Calculated properties

In4BP5 (space group Cm) by PBE -> volume 23 A^3/atom
Na2Ag3Cl5 (space group C2/m) by PBEsol -> volume 21 A^3/atom
HfTi2C3 (space group P-3m1) by MACE-MPA-0 (machine-learned potential) -> volume 11 A^3/atom
PaS2 (space group Fm-3m) by r2SCAN -> volume 23 A^3/atom
Cd2SnGeO6 (space group R3) by PBE+D3(BJ) -> volume 12 A^3/atom
ZnO (zinc(II) oxide) (space group Pm-3n) by PBE -> volume 15 A^3/atom [measured: ZnO (P63mc): volume = 11.90 Å³/atom (293 K, diffraction)]
monoclinic Nb6C5 (space group C2/m) by PBE -> volume 12 A^3/atom [measured: volume = 12.00 Å³/atom (diffraction)]
Ba3Sr3Pb2SO (space group I-42m) by PBE -> volume 36 A^3/atom
C (carbon) (space group Fmmm) by vdW-DF2 -> volume 9 A^3/atom [measured: volume = 8.74 Å³/atom (diffraction)]
Li4Zn4As3P (space group P-43m) by PBEsol -> volume 17 A^3/atom
rock-salt cesium fluoride (space group Fm-3m) by PET-MAD-S 1.6+D3(BJ) (machine-learned potential) -> volume 27 A^3/atom [measured: volume = 27.11 Å³/atom (diffraction)]
La3Ti2AlO9 (space group P-3m1) by SevenNet-0 (machine-learned potential) -> volume 12 A^3/atom
low quartz (silicon dioxide) by revPBE -> volume 14 A^3/atom [measured: volume = 12.58 Å³/atom (diffraction)]
MgPb4SnSe4S2 (space group P2/m) by PET-OMAD-S (machine-learned potential) -> volume 26 A^3/atom
LaC2 (lanthanum dicarbide) (space group Fmmm) by r2SCAN -> volume 17 A^3/atom [measured: LaC2 (I4/mmm): volume = 16.95 Å³/atom (diffraction)]
TiSiO4 (titanium orthosilicate) (space group C2) by PBEsol -> volume 21 A^3/atom
Sb2O3 (diantimony trioxide) (space group Pccn) by PBEsol -> volume 16 A^3/atom [measured: volume = 16.56 Å³/atom (diffraction)]
Li3Cu2Cl5 (space group C2/m) by MACE-MPA-0 (machine-learned potential) -> volume 21 A^3/atom
Y3As2P (space group Immm) by MACE-MPA-0 (machine-learned potential) -> volume 24 A^3/atom
HfTaN2 (space group P-6m2) by CHGNet 0.3.0 (machine-learned potential) -> volume 11 A^3/atom
SrCa3Pd4In2 (space group P1) by PBEsol -> volume 23 A^3/atom
SrCrO4 (space group P21/c) by PET-MAD-S 1.6 (machine-learned potential) -> volume 14 A^3/atom [measured: volume = 14.26 Å³/atom (diffraction)]
HfSiO4 (space group F-43m) by SevenNet-l3i5 (machine-learned potential) -> volume 23 A^3/atom [measured: HfSiO4 (I41/amd): volume = 10.73 Å³/atom (diffraction)]
CuSc (space group Cmcm) by PET-OMAD-S (machine-learned potential) -> volume 17 A^3/atom [measured: CuSc (Pm-3m): volume = 17.26 Å³/atom (diffraction)]